Cu3Se2Te in P3m1, #156 / PBEsol / volume 20 Å^3/atom
PbB2GeO6 in R-3, #148 / PBEsol / formation enthalpy -2.0 eV/atom
K2CaNiF6 in P4/mmm / PBE+U / lattice parameter a 4.306 Å / c 8.466 Å
rock-salt scandium nitride in Fm-3m, #225 / PBE / volume 11 Å^3/atom [measured: volume = 10.94 Å³/atom (diffraction)]
Sn2GeSiO8 in Pm, +1.5% biaxial strain in the (001) plane, other dimensions held / GW (G₀W₀@PBE) / calculated direct band gap 2.823 eV
Al4PAs3 in Cm / AM05 / calculated energy band gap 1.4 eV
HoMn2CAs in Cmcm / PBE / volume 14 Å^3/atom
In2AlSbAs2 in Imm2, #44 / HSE06 / calculated energy band gap 1.0 eV
SnPbTe2 in R-3m / MACE-MPA-0 (machine-learned potential) / formation enthalpy -0.4 eV/atom
MnFe2Ni in P4mm, #99 / LDA (remark: doubtful: it includes the strain energy of another functional's geometry) / formation enthalpy 0.0 eV/atom
LuPbAsI2 in P-6m2, #187 / r²SCAN+rVV10 / formation enthalpy -0.7 eV/atom
SnGe3 in P63mc, #186 / MACE-MPA-0 (machine-learned potential) / lowest zone-centre optic mode frequency (negative when imaginary) 42.50 cm⁻¹
Co2PdNi3 in P3m1 / EAM (force field) / incompressibility 170 GPa
BeNi in Pm-3m, -1.6% biaxial strain in the (001) plane / PET-MAD-S 1.6 (machine-learned potential) (remark: without LO-TO splitting) / ω_max(Γ) 512 cm⁻¹
V2GeO4F2 in Pnma, #62, under biaxial strain of +1% in the (100) plane / r²SCAN / lattice parameter a 9.248 Å / b-axis length 8.952 Å / c 4.973 Å / crystallographic density D_x 4.461 g/cm³ / average distance from each atom to its closest neighbor 1.837 Å / minimum distance from V to its nearest neighbors 1.928 Å [measured: V2GeO4F2 (Pnma): a = 9.336, b = 8.898, c = 4.912 Å (diffraction, on the paper's own axes)]
Al2SeS, freestanding sheet, biaxial in-plane strain ε = +0.75% / HSE06 / E_vac − E_CBM 3.8 eV
Cu2AuBi in F-43m, #216 / PET-MAD-S 1.6 (machine-learned potential) / formation enthalpy 0.3 eV/atom
TiHfCN in Cm / r²SCAN / N(E) within ~0.2 eV of E_F 0.298 states/eV per atom
ScAlO3 (scandium aluminate) in R3c, #161, under uniaxial strain of -1% in the [1-100] direction / SCAN (remark: doubtful) / CBM effective mass 2.56 m₀
GaTe (gallium telluride), freestanding sheet, biaxial in-plane strain ε = +1% / rSCAN / E_vac − E_CBM 3.8 eV
19H-silicon carbide / PBE (remark: doubtful: it includes the strain energy of another functional's geometry) / formation enthalpy -0.3 eV/atom [measured: SiC (3C, F-43m): formation enthalpy = -0.325 eV/atom (298 K)]
Heusler LiNi2Sn / PET-OMAD-S (machine-learned potential) / volume 13 Å^3/atom [measured: volume = 13.25 Å³/atom (diffraction)]
Ti4Al2CN in P-3m1, #164, under biaxial strain of +2.25% in the (0001) plane, other dimensions fixed / PBE / average distance from each atom to its closest neighbor 2.313 Å / minimum distance from C to its nearest neighbors 2.127 Å / largest C–ligand distance in the first coordination shell 2.127 Å
SnSeTe, freestanding sheet, same cell size and shape as MoSeTe / PBEsol / N(E) within ~0.2 eV of E_F 0.518 states/eV per atom
Si3C2Ge in Imm2, #44, under biaxial strain of -1% in the (001) plane / MS2 / N(E) within ~0.2 eV of E_F 0.121 states/eV per atom
Pb2TiSnO6 in P4/mmm, #123 / r²SCAN+rVV10 (remark: doubtful: it includes the strain energy of another functional's geometry) / formation enthalpy -2.2 eV/atom
CaMgNb2P4 in P4/mmm, #123, same cell size and shape as CaMgTi2P4 / PBE / Hill shear modulus 60.72 GPa / Young's modulus (Voigt–Reuss–Hill average) 153.8 GPa / C11 237.9 GPa / C12 43.77 GPa / C13 42.39 GPa / C33 254.8 GPa
In2Al3AsSb4 in Imm2 / MACE-MPA-0 (machine-learned potential) / Debye temperature derived from elastic moduli 231.1 K
WO2 (tungsten dioxide), freestanding sheet / LDA / CBM effective mass 0.37 m₀
ZrS2 (zirconium disulfide), freestanding sheet / GFN1-xTB (tight binding) / calculated energy band gap 1.1 eV
MnB2 (manganese diboride) in P6/mmm, #191 / r²SCAN (remark: not the ground state) / magnetization M 1.0 μ_B/atom [measured: saturation moment per atom = 0.0833 μB (AlB2 type, bulk magnetic measurements)]
Al4PBi2Sb in Pmm2, #25 / PET-OMat-S (machine-learned potential) (remark: without LO-TO splitting) / ω_max(Γ) 352 cm⁻¹